Simulation summary

We ran HSE06 on AlGaHgSe$_{3}$Te [P1] and found that its theoretical lowest direct band-gap energy E$_{dir}$ is 2.012 eV, its G$_{H}$ is 19.99 GPa, its polycrystalline Young's modulus (Hill) is 50.24 GPa, its VRH Poisson's ratio is 0.257, its longitudinal sound speed in the polycrystalline material is 3.294 km/s and its transverse wave speed c$_{T}$ in a polycrystalline solid is 1.885 km/s. We ran PBEsol on Ga$_{4}$Ca$_{2}$SrO$_{9}$ [R32] (cell parameters taken from SrCa$_{2}$In$_{4}$O$_{9}$) and found that its theoretical lowest direct band-gap energy E$_{dir}$ is 1.330 eV. When MgCaSrH$_{6}$ [P3m1] is calculated with LAK, the theoretical lowest direct band-gap energy E$_{dir}$ is 3.846 eV. We ran HSE06 on Zn$_{7}$S$_{3}$Se$_{4}$ [Imm2] (+1% isotropic strain within the (001) plane) and found that its theoretical lowest direct band-gap energy E$_{dir}$ is 2.583 eV. In the lab, Sb2S2Se (alloy, Pnma) shows a band gap of 1.42 eV (film, optical transmission). We ran SCAN+rVV10 on Sb$_{2}$S$_{2}$Se [R$\bar{3}$m] and found that its theoretical lowest direct band-gap energy E$_{dir}$ is 0.538 eV. When KGeO$_{2}$H [Cmcm] is calculated with LDA, the theoretical lowest direct band-gap energy E$_{dir}$ is 2.296 eV. We ran PBEsol+D3(BJ) on LaPbPSe [R3m] and found that its theoretical lowest direct band-gap energy E$_{dir}$ is 1.228 eV. When Ga$_{7}$P$_{6}$Sb [R3m] is calculated with HSE06, the theoretical lowest direct band-gap energy E$_{dir}$ is 0.637 eV. When C$_{10}$H$_{4}$Cl$_{2}$N$_{4}$S$_{4}$ [P2$_{1}$/c] is calculated with HSE06+D3, the theoretical lowest direct band-gap energy E$_{dir}$ is 2.288 eV. We ran HSE06+D3(BJ) on Sb$_{4}$Se$_{2}$S$_{3}$ [C2/c] and found that its theoretical lowest direct band-gap energy E$_{dir}$ is 1.036 eV and its 50th-percentile optical transition energy is 3.938 eV. When AlSc$_{2}$CuO$_{5}$ [P3m1] (cell parameters taken from CuGa$_{2}$AlO$_{5}$) is calculated with HSE06, the theoretical lowest direct band-gap energy E$_{dir}$ is 1.690 eV. We ran evGW0@r2SCAN on AgCdHgBSe4 [I-4] and found that its theoretical lowest direct band-gap energy E$_{dir}$ is 0.768 eV. We ran evGW0@PBEsol on dry ice (carbon dioxide) (at a pressure of 3 GPa) and found that its theoretical lowest direct band-gap energy E$_{dir}$ is 11.06 eV. Experimentally, unstrained RuSi (P213) has a band gap of 0.26 eV (electrical transport). When FeSi-type ruthenium monosilicide ((111) biaxial strain, ε$_{∥}$ = +1.5%, ε$_{⊥}$ = 0) is calculated with HSE06, the theoretical lowest direct band-gap energy E$_{dir}$ is 0.860 eV. As measured, Cu3N (Pm-3m) has a smallest direct gap of 1.77 eV (direct Tauc gap, N-rich film sputtered in N2+Ar at 3.5 Pa, surface oxidised, transmission). We ran r2SCAN+D3(BJ)-ATM on Cu3N [Pm-3m] (-0.8% biaxial strain in the (110) plane) (remark: doubtful: the gap is so narrow that the bands may be crossed or inverted) and found that its theoretical lowest direct band-gap energy E$_{dir}$ is 0.695 eV. Experiment gives unstrained BaMoO4 (scheelite, I41/a) an optical gap of 4.5 eV (powder, ball-milled 5 h at 500 rpm, crystallite size 24 nm, UV-Vis absorption). We ran PBEsol on tetragonal barium molybdate(VI) (+1.5% isotropic strain within the (001) plane) and found that its theoretical lowest direct band-gap energy E$_{dir}$ is 4.013 eV. When CdPb$_{3}$Te$_{4}$ [R$\bar{3}$m] (+2.4% isotropic strain within the (0001) plane) is calculated with PBEsol, the theoretical lowest direct band-gap energy E$_{dir}$ is 0.588 eV. We ran DD-r2SCANH on HfIn$_{2}$SiO$_{7}$ [Cm] (+1.6% axial strain in the [001] direction) and found that its theoretical lowest direct band-gap energy E$_{dir}$ is 5.728 eV. When Pt$_{2}$SnS$_{4}$Se$_{2}$ [P3m1] ((0001) biaxial strain, ε$_{∥}$ = +1.5%, ε$_{⊥}$ = 0) is calculated with HSE06+D3, the theoretical lowest direct band-gap energy E$_{dir}$ is 1.622 eV, the strain energy E$_{s}$ is 6.104 meV/atom and the direction-averaged in-plane stress σ$_{ip}$ (positive for tension) is 3.111 GPa. When Al$_{2}$LuLaO$_{6}$ [P4/mmm] is calculated with HSE06, the theoretical lowest direct band-gap energy E$_{dir}$ is 5.205 eV. Measurements on unstrained SiC (cubic, F-43m) find a smallest direct gap of 6.0 eV (300 K). When 36H-carborundum (+4.5% axial strain in the [0001] direction) is calculated with B1WC, the theoretical lowest direct band-gap energy E$_{dir}$ is 3.942 eV. When Ga$_{8}$N$_{2}$AsP$_{3}$Sb$_{2}$ [C2] is calculated with SCAN, the theoretical lowest direct band-gap energy E$_{dir}$ is 0.868 eV. When C$_{7}$H$_{11}$NO$_{5}$ [P$\bar{1}$] (+2% axial strain in the [010] direction) is calculated with RS-DDH, the theoretical lowest direct band-gap energy E$_{dir}$ is 5.630 eV. When AlIn$_{7}$N$_{8}$ [Amm2] is calculated with HSE06, the theoretical lowest direct band-gap energy E$_{dir}$ is 0.947 eV. When Sn$_{3}$TiSSe$_{7}$ [P3m1] is calculated with PBEsol0, the theoretical lowest direct band-gap energy E$_{dir}$ is 1.553 eV. When Ti$_{2}$KCsO$_{12}$I$_{2}$ [C2] is calculated with DSH, the theoretical lowest direct band-gap energy E$_{dir}$ is 5.725 eV. We ran PBE0 on Al$_{10}$MgO$_{16}$ [R3m] (+1.6% axial strain in the [1$\bar{1}$00] direction) and found that its theoretical lowest direct band-gap energy E$_{dir}$ is 7.377 eV. When Al$_{3}$InP$_{3}$Sb [Pmm2] is calculated with PBEsol0, the theoretical lowest direct band-gap energy E$_{dir}$ is 2.174 eV. We ran DD-PBE0 on YAP (yttrium monoaluminate) ((100) biaxial strain, ε$_{∥}$ = +3%, ε$_{⊥}$ = 0) and found that its theoretical lowest direct band-gap energy E$_{dir}$ is 7.720 eV. We ran HSE06 on Mg$_{3}$Sr$_{2}$BaO$_{6}$ [C2] (under +3% shear between [100] and [010]) and found that its theoretical lowest direct band-gap energy E$_{dir}$ is 4.801 eV, its hole effective mass (harmonic mean over directions) is 2.772 m₀, its strain energy E$_{s}$ is 1.892 meV/atom and its shear stress component is 1.278 GPa. We ran MN15 on LuGa2Al4P7 [Imm2] and found that its theoretical lowest direct band-gap energy E$_{dir}$ is 3.311 eV. When CsIBr6 [C2/m] is calculated with DD-r2SCANH, the theoretical lowest direct band-gap energy E$_{dir}$ is 2.397 eV.